We ran DFT (r2SCAN) on Nb4C3N (Pm-3m) and found that its heat of formation is -0.8 eV per atom.

When Y2MoRuB4 (Pmn21) is calculated with DFT (r2SCAN), the heat of formation is -0.6 eV per atom.

When ilmenite-type CuVO3 (R-3) is calculated with r2SCAN+U, the heat of formation is -1.8 eV per atom.

When CaLaRu (P4/mmm) is calculated with DFT (r2SCAN), the heat of formation is 0.0 eV per atom.

When Cs2TiSnW2O8(AsO4)2 (P3) is calculated with DFT (r2SCAN), the heat of formation is -2.1 eV per atom.

When Li8ZrW6N12 (C2/m) is calculated with DFT (r2SCAN), the heat of formation is -0.9 eV per atom.

We ran r2SCANh on Y7Ta3O18 (P-1) and found that its heat of formation is -3.7 eV per atom.

Measurements on PtGa (P213) find a formation enthalpy of -114.6 kJ/mol, or -0.5939 eV/atom (298 K, direct synthesis calorimetry). We ran DFT (r2SCAN) on PtGa (P-62m) and found that its heat of formation is -0.6 eV per atom.